## PbTiO₃ (Amm2, no. 38), biaxially strained by -1% in the (100) plane
MACE-MPA-0 (machine-learned potential) results
volume per atom: 12.9 A^3/atom
experiment: unstrained PbTiO3 (P4mm): volume 12.66 Å³/atom (90 K, diffraction)

## rutile FeF₂, biaxially strained by -1% in the (001) plane
DFT (r2SCAN) results
volume per atom: 11.9 A^3/atom
experiment: unstrained FeF2 (P42/mnm): volume 12.16 Å³/atom (diffraction)

## ZnCdSSe (Pm, no. 6), uniaxial [010] strain of -1%
DFT-PBE results
volume per atom: 24.6 A^3/atom

## Cs₂AlGaS₄ (C2, no. 5), biaxially strained by -1.2% in the (001) plane
rev-vdW-DF2 results
volume per atom: 30.2 A^3/atom

## MgHg₂ZnTe₄ (Pmm2, no. 25)
DFT-PBEsol results
volume per atom: 32.6 A^3/atom

## In3BAs4 (R3m)
PET-OMAD-S (machine-learned potential) results
volume per atom: 24.5 A^3/atom

## ZrNiSi4 (R-3m)
DFT-PBE results
volume per atom: 15.9 A^3/atom

## cubic GeTe (Fm-3m)
DFT-PBE results
volume per atom: 27.1 A^3/atom
experiment: volume 27.16 Å³/atom (diffraction)

## Sr₂NbPbO₆ (P4/mmm, no. 123)
DFT-PBEsol results
volume per atom: 14.9 A^3/atom

## TaSiC2 (P3m1)
PET-OMat-S (machine-learned potential) results
volume per atom: 12.4 A^3/atom

## NaBiTe2 (P4/mmm)
DFT-PBEsol results
volume per atom: 30.9 A^3/atom

## TaNbC₂ (P-6m2, no. 187)
PET-OMAD-S (machine-learned potential) results
volume per atom: 12.9 A^3/atom

## Bi₂RuTiO₆ (P4/mmm, no. 123)
DFT-PBEsol results
volume per atom: 12.0 A^3/atom

## beta-quartz SiO₂, at a pressure of 4 GPa
DFT (r2SCAN) results
volume per atom: 13.3 A^3/atom
experiment: SiO2 (P6222) at ambient pressure: volume 13.23 Å³/atom (diffraction)

## Cu₂InGaO₄ (P-3m1, no. 164), biaxially strained by -2% in the (10-10) plane
PET-MAD-S 1.6 (machine-learned potential) results
volume per atom: 12.0 A^3/atom

## CsLuMn2O6 (P-6m2)
DFT-PBE results
volume per atom: 13.1 A^3/atom